Computed values

GaAl3B2As6 (Cm, #8) / r²SCAN+rVV10 / calculated Eg: 0.6 eV
Rb2S3 (rubidium trisulfide) (Cmc21, #36) / PBE / calculated Eg: 1.4 eV
CsRbTi4C2P2 (I4mm) / PBEsol / calculated Eg: 0.0 eV
GaPO4 (gallium phosphate) (I-4, #82), (100) slab, t_film = 7.5 Å / PBE / calculated Eg: 3.0 eV; vs observed: bulk GaPO4 (P3121): band gap 7.1 eV